With LC-ωPBE, we obtain for Eu2FeH6 (Fm-3m, cubic) (-1% isotropic strain within the (001) plane) a magnetic moment of 1.6 μB per atom.
Calculations on Co2CuNiPt2 (I4/mmm, tetragonal) with PBEsol yield a magnetic moment of 0.8 μB per atom.
With LDA, we obtain for NiPt (R-3m, rhombohedral) a magnetic moment of 0.5 μB per atom. When Ni0.5Pt0.5 (alloy, Fm-3m) is measured, the saturation moment per atom is 0.22 μB (average moment per atom).
With HSE06, we obtain for Cr3SSe5V (P1, triclinic) a magnetic moment of 1.1 μB per atom.
With DD-RSH-CAM, we obtain for CdI2-type I2V (-1.5% [1-100] uniaxial strain) a magnetic moment of 1.0 μB per atom.
With HSE06, we obtain for Fe5W3 (R32, rhombohedral) a magnetic moment of 1.5 μB per atom.
Calculations on MnPt (P4/mmm, tetragonal) (under uniaxial strain of +1.6% in the [001] direction, other dimensions fixed) with r2SCAN yield a magnetic moment of 0.0 μB per atom.
With HSE06, we obtain for D019 GeMn3 a magnetic moment of 3.2 μB per atom. When GeMn3 (D0_22, I4/mmm) is measured, the saturation moment per atom is 0.23 μB (298 K, composition Mn3.4Ge).
Calculations on 1T-Se2V (-0.8% isotropic strain within the (0001) plane) with MN15-L yield a magnetic moment of 0.4 μB per atom.
Calculations on BrSeV (P21/m, monoclinic) (at a pressure of 6 GPa) with r2SCAN+D3(BJ) yield a magnetic moment of 0.7 μB per atom.
Calculations on Ca5O6V (C2/m, monoclinic) (+1% [010] uniaxial strain) with r2SCAN (remark: not the ground state) yield a magnetic moment of 0.2 μB per atom.
Calculations on Cs2I6KMo (Fm-3m, cubic) with PBEsol yield a magnetic moment of 0.3 μB per atom.
With r2SCAN, we obtain for CrO3Zn (R-3, rhombohedral) a magnetic moment of 0.4 μB per atom.
With PBEsol, we obtain for GdLaMg2Pt4Sc4 (C2/m, monoclinic) a magnetic moment of 0.6 μB per atom.
With r2SCAN, we obtain for HfV2PtS8 (C2/m) a magnetic moment of 0.2 μB per atom.
Calculations on Cu5Fe4 (I4/mmm, tetragonal) with HISS (remark: doubtful: it relaxed to a cell whose proportions differ from the given one's by over 8%) yield a magnetic moment of 1.5 μB per atom.
With PBEsol, we obtain for FePdPt2 (P4/mmm) a magnetic moment of 1.1 μB per atom.
With PBEsol+SOC, we obtain for Hf4VS6Se4 (P3m1) a magnetic moment of 0.1 μB per atom.
With PBEsol, we obtain for InNi5 (C2/m, monoclinic) a magnetic moment of 0.2 μB per atom.
With SCAN, we obtain for FeCo2PdN (P4/mmm) a magnetic moment of 1.3 μB per atom.
With r2SCAN, we obtain for Ti3NbC2N2 (Pmm2) a magnetic moment of 0.2 μB per atom.
With r2SCAN, we obtain for K2NiO2S2Sr2 (I4/mmm, tetragonal) (constrained to the Sr2K2NiO2Se2 lattice) a magnetic moment of 0.2 μB per atom.
Calculations on La2NiO2 (I4/mmm, tetragonal) with PBEsol (remark: doubtful: the cell's symmetry or starting geometry may have kept it from a lower structure) yield a magnetic moment of 0.1 μB per atom.
With r2SCAN, we obtain for Be3Fe (P4/mmm, tetragonal) (remark: not the ground state) a magnetic moment of 0.0 μB per atom.